According to HSEsol, C4H9N7 (P21/m) has a computed VBM–CBM gap of 6.45 eV.
At the rev-vdW-DF2 level, Mg3Sn4GeO8 (Pm, no. 6) (at 6 GPa) shows a cell volume per atom of 14.3 Å³ per atom.
At the vdW-DF-C09 level, ordered Sn0.5Ge0.5O2 (Cmmm, no. 65) (-2.4% biaxial strain in the (100) plane) shows a directionally averaged hole effective mass (harmonic mean) of 1.297 m_e.
According to SCAN+rVV10, Hf2MnNi3 (R-3m, no. 166) (spins parallel) has a computed VBM–CBM gap of 0.00 eV.
According to HSE06, MnSnF6 (P-1) (remark: doubtful) has a directionally averaged hole effective mass (harmonic mean) of 2.062 m_e.
According to PBEsol, TiRh6Ga (P4/mmm, no. 123) has an E_form of -0.48 eV per atom.
At the LDA level, SiO2 (silica) (I4_1/amd, no. 141) (remark: doubtful: it includes the strain energy of another functional's geometry) shows a structural energy difference relative to the Pa-3 form of -270.3 meV/atom.
At the r2SCAN+rVV10 level, NbMoN2 (R-3m, no. 166) (at 3 GPa) shows an average DOS within approximately ±0.2 eV of the Fermi level of 0.663 states/eV per atom and a Fermi velocity averaged over the Fermi surface of 5.305 10⁵ m/s.
According to HSEsol, Mg2ZnAl (Amm2, no. 38) (remark: doubtful: it includes the strain energy of another functional's geometry) has a structural energy difference relative to the P63/mmc form of -67.88 meV/atom.
According to HSE06, chalcopyrite CuBSe2 (I-42d) (+1% biaxial strain in the (100) plane, other dimensions held) has an average nearest-neighbor distance of 2.173 angstrom, a minimum first-shell distance around B of 2.089 angstrom and a maximum distance from B to its first-shell neighbors of 2.092 angstrom.
At the HSE06 level, ZrNb4Co (P4/mmm, no. 123) shows a computed VBM–CBM gap of 0.00 eV.
According to r²SCAN, L10 NbIr (-1.6% biaxial strain in the (100) plane) has a cell volume per atom of 15.6 Å³ per atom. In the lab, unstrained NbIr (P4/mmm) shows a volume of 15.66 Å³/atom (diffraction).